Computed values

PBE predicts that the Si_{N} defect (next to 3 Al and 1 Ga) in ordered Ga0.5Al1.5NAs [R3m] (on 1 of 8 sublattice sites) has an average DOS within approximately ±0.4 eV of the Fermi level of 0.136 states/eV per atom.
r2SCAN predicts that S substituting for N (next to 3 Mo and 3 Ti) in TiMo3N4 [P-6m2] (25% S) has an average DOS within approximately ±0.4 eV of the Fermi level of 0.406 states/eV per atom.
r2SCAN gives the Pb_{Hf} defect (site 1 of 4) in Hf4ZrNbN6 [P3m1] (8.33% Pb substitution) an average DOS within approximately ±0.4 eV of the Fermi level of 0.302 states/eV per atom.
LDA gives the Sn_{Ge} defect in Si2CGe [P3m1] (on 1 of 9 sublattice sites) an average DOS within approximately ±0.4 eV of the Fermi level of 0.214 states/eV per atom.
r2SCAN predicts that a neutral Ta vacancy in TaMoS3Se [P3m1] (24-atom cell) has an average DOS within approximately ±0.4 eV of the Fermi level of 0.191 states/eV per atom.
PBEsol predicts that a neutral Cu vacancy in RuCuAl4 [R-3m] (24-atom cell) has an average DOS within approximately ±0.4 eV of the Fermi level of 0.394 states/eV per atom.
PBE predicts that the Mn_{Cr} defect in NbMo2CrN4 [P-6m2] (on 1 of 4 sublattice sites) (remark: doubtful) has an average DOS within approximately ±0.4 eV of the Fermi level of 0.528 states/eV per atom.
BLYP predicts that the Ta_{Nb}^0 defect in Ta2NbN3 [P-6] (calculated in a cell of 36 atoms) has an average DOS within approximately ±0.4 eV of the Fermi level of 0.122 states/eV per atom.
PBEsol gives WSiC2 [P3m1] an average DOS within approximately ±0.4 eV of the Fermi level of 0.329 states/eV per atom.
rSCAN predicts that ordered Sn0.25Ge0.5Si1.25C [Pm] has an average DOS within approximately ±0.4 eV of the Fermi level of 0.183 states/eV per atom.
rev-vdW-DF2 predicts that a neutral Ta-on-Nb antisite in TaNbAsP [Imm2] (36-atom cell) has an average DOS within approximately ±0.4 eV of the Fermi level of 0.230 states/eV per atom.
PBE predicts that epsilon-triiron nitride has an average DOS within approximately ±0.4 eV of the Fermi level of 0.860 states/eV per atom, a spin polarization ratio near the Fermi energy of -43.83 % and a largest atomic spin magnetic moment of 2.083 μB. When it is measured, the ordered moment is 2 μB (powder, for Fe, SQUID magnetometry).
LAK predicts that YRu2Si2 [I4/mmm] has an average DOS within approximately ±0.4 eV of the Fermi level of 0.457 states/eV per atom.
r2SCAN+rVV10 predicts that Ga substituting for Si in HfNi2Si2 [I4/mmm] (1 in 10) has an average DOS within approximately ±0.4 eV of the Fermi level of 0.531 states/eV per atom.
PBEsol gives the Ru_{Fe} defect (next to 4 Fe and 8 Ni) in Fe3CoNi2 [P4/mmm] (8.33% Ru doping, +1% biaxial strain in the (001) plane) an average DOS within approximately ±0.4 eV of the Fermi level of 1.030 states/eV per atom, a spin polarization ratio near the Fermi energy of -40.58 %, a total spin magnetic moment of the cell of 41.45 μB and a largest atomic spin magnetic moment of 2.844 μB.
PBE gives Ni3PdPt2Si3 [Amm2] an average DOS within approximately ±0.4 eV of the Fermi level of 0.271 states/eV per atom and a mixing enthalpy with respect to Amm2 Pd4Pt2Si3 and Amm2 Ni4Pt2Si3 of 50.85 meV atom⁻¹.